First-principles data

FeCo$_{3}$Ni$_{2}$ (space group No. 156) by PET-OMat-S (machine-learned potential) => C$_{44}$ 69.34 GPa, Hill-averaged Poisson ratio 0.260, speed of sound (longitudinal, polycrystalline) 5.350 km s⁻¹, transverse wave speed c$_{T}$ in a polycrystalline solid 3.048 km s⁻¹, elastic Debye temperature θ$_{D}$ 455.6 K
Al$_{3}$PNSb (space group No. 156) by PET-OMat-S (machine-learned potential) => C$_{44}$ 29.57 GPa, Hill-averaged Poisson ratio 0.344, speed of sound (longitudinal, polycrystalline) 5.464 km s⁻¹, transverse wave speed c$_{T}$ in a polycrystalline solid 2.664 km s⁻¹, elastic Debye temperature θ$_{D}$ 331.7 K
Ba$_{2}$HfReO$_{6}$ (space group No. 123) by SevenNet-l3i5 (machine-learned potential) => C$_{44}$ 64.73 GPa
Al (space group Fm-3m) by RPBE => C$_{44}$ 34.95 GPa, Hill-averaged Poisson ratio 0.320, speed of sound (longitudinal, polycrystalline) 6.658 km s⁻¹, transverse wave speed c$_{T}$ in a polycrystalline solid 3.426 km s⁻¹, elastic Debye temperature θ$_{D}$ 445.8 K [experiment: C44 = 28.21 GPa (single crystal, 293 K, adiabatic), Poisson's ratio = 0.33 (fcc), longitudinal speed of sound = 6.42 km/s (polycrystal, 295 K), transverse speed of sound = 3112 m/s (resonance acoustic spectroscopy), Debye temperature = 394 K (fcc)]
GaAl$_{2}$Bi$_{3}$ (space group No. 156) by GGA-PBEsol => C$_{44}$ 19.41 GPa
Co3PtSi4 (space group R3) by GFN1-xTB (tight binding) => C$_{44}$ 57.04 GPa
SnGeSi14 (space group P-42m) by PET-OMat-S (machine-learned potential) => C$_{44}$ 67.25 GPa
Sn$_{5}$C$_{2}$Ge$_{3}$ (space group No. 119) by PET-OMAD-S (machine-learned potential) => C$_{44}$ 33.16 GPa
RuNiCu (space group No. 156) by SevenNet-0 (machine-learned potential) => C$_{44}$ 54.85 GPa, Hill-averaged Poisson ratio 0.366, speed of sound (longitudinal, polycrystalline) 4.754 km s⁻¹, transverse wave speed c$_{T}$ in a polycrystalline solid 2.188 km s⁻¹, elastic Debye temperature θ$_{D}$ 317.8 K
half-Heusler lithium zinc arsenide by GGA-PBE => C$_{44}$ 44.58 GPa, Hill-averaged Poisson ratio 0.201, speed of sound (longitudinal, polycrystalline) 4.856 km s⁻¹, transverse wave speed c$_{T}$ in a polycrystalline solid 2.970 km s⁻¹, elastic Debye temperature θ$_{D}$ 374.3 K
Sn$_{2}$PbSi$_{5}$ (space group No. 111) by SevenNet-0 (machine-learned potential) => C$_{44}$ 19.30 GPa, Hill-averaged Poisson ratio 0.366, speed of sound (longitudinal, polycrystalline) 4.166 km s⁻¹, transverse wave speed c$_{T}$ in a polycrystalline solid 1.917 km s⁻¹, elastic Debye temperature θ$_{D}$ 215.7 K
Be$_{5}$S$_{4}$Te (space group No. 119) by PET-MAD-S 1.6 (machine-learned potential) => C$_{44}$ 72.99 GPa, Hill-averaged Poisson ratio 0.237, speed of sound (longitudinal, polycrystalline) 7.172 km s⁻¹, transverse wave speed c$_{T}$ in a polycrystalline solid 4.209 km s⁻¹, elastic Debye temperature θ$_{D}$ 552.6 K
HfV3Nb2N6 (space group P3m1) by MACE-MPA-0 (machine-learned potential) => C$_{44}$ 111.2 GPa
Ni$_{7}$Si$_{4}$ (space group No. 187) by PET-OMat-S (machine-learned potential) => C$_{44}$ 45.65 GPa, Hill-averaged Poisson ratio 0.359, speed of sound (longitudinal, polycrystalline) 6.267 km s⁻¹, transverse wave speed c$_{T}$ in a polycrystalline solid 2.939 km s⁻¹, elastic Debye temperature θ$_{D}$ 436.5 K
Fe$_{2}$Co$_{3}$Ni$_{3}$ (space group No. 99) by PET-OMat-S (machine-learned potential) => C$_{44}$ 130.7 GPa, Hill-averaged Poisson ratio 0.285, speed of sound (longitudinal, polycrystalline) 5.717 km s⁻¹, transverse wave speed c$_{T}$ in a polycrystalline solid 3.137 km s⁻¹, elastic Debye temperature θ$_{D}$ 468.1 K
ScTaMn$_{4}$ (space group No. 187) by PET-OMat-S (machine-learned potential) => C$_{44}$ 45.06 GPa
NbPtSi (space group No. 216) by GGA-PBE => C$_{44}$ 35.03 GPa, Hill-averaged Poisson ratio 0.424, speed of sound (longitudinal, polycrystalline) 4.724 km s⁻¹, transverse wave speed c$_{T}$ in a polycrystalline solid 1.711 km s⁻¹, elastic Debye temperature θ$_{D}$ 220.1 K
wurtzite magnesium oxide (space group No. 186), same cell size and shape as ZnO by PET-OMAD-S (machine-learned potential) => C$_{44}$ 44.94 GPa, Hill-averaged Poisson ratio 0.323, speed of sound (longitudinal, polycrystalline) 8.153 km s⁻¹, transverse wave speed c$_{T}$ in a polycrystalline solid 4.172 km s⁻¹, elastic Debye temperature θ$_{D}$ 611.0 K [experiment: unstrained MgO (Fm-3m): longitudinal speed of sound = 9.65 km/s (295 K, Voigt-Reuss-Hill average of measured elastic constants); unstrained MgO (periclase, Fm-3m): transverse speed of sound = 5.964 km/s (polycrystal, 307.6 K), Debye temperature = 942 K (298 K, from elastic constants, from room-temperature elastic data); unstrained MgO (rock salt, Fm-3m): Poisson's ratio = 0.18 (293 K)]
TaSiC2 (space group P3m1) by PET-OMAD-S (machine-learned potential) => C$_{44}$ 53.21 GPa, Hill-averaged Poisson ratio 0.314, speed of sound (longitudinal, polycrystalline) 6.431 km s⁻¹, transverse wave speed c$_{T}$ in a polycrystalline solid 3.348 km s⁻¹, elastic Debye temperature θ$_{D}$ 484.8 K
SrCdSnH$_{2}$ (space group No. 156) by MACE-MPA-0 (machine-learned potential) => C$_{44}$ 28.41 GPa
bismuth antimonide (space group No. 160) by DFT-LDA => C$_{44}$ 27.15 GPa
Hg$_{2}$SeTe (space group No. 160) by r2SCAN meta-GGA => C$_{44}$ 10.88 GPa, Hill-averaged Poisson ratio 0.368, speed of sound (longitudinal, polycrystalline) 2.812 km s⁻¹, transverse wave speed c$_{T}$ in a polycrystalline solid 1.286 km s⁻¹, elastic Debye temperature θ$_{D}$ 134.9 K
HfZr$_{4}$C$_{2}$P$_{3}$ (space group No. 166) by SevenNet-0 (machine-learned potential) => C$_{44}$ 116.0 GPa, Hill-averaged Poisson ratio 0.271, speed of sound (longitudinal, polycrystalline) 6.187 km s⁻¹, transverse wave speed c$_{T}$ in a polycrystalline solid 3.470 km s⁻¹, elastic Debye temperature θ$_{D}$ 454.3 K
LiNbO3-type MgTiO3 (space group R3c) by SevenNet-0+D3(BJ) (machine-learned potential) => C$_{44}$ 64.09 GPa, Hill-averaged Poisson ratio 0.310, speed of sound (longitudinal, polycrystalline) 8.157 km s⁻¹, transverse wave speed c$_{T}$ in a polycrystalline solid 4.283 km s⁻¹, elastic Debye temperature θ$_{D}$ 655.7 K [experiment: MgTiO3 (R-3): Debye temperature = 687 K (from elastic constants, from the density and sound velocities measured by Liebermann); MgTiO3 (ilmenite structure, R-3): longitudinal speed of sound = 8.38 km/s (polycrystal), transverse speed of sound = 4.49 km/s (polycrystal)]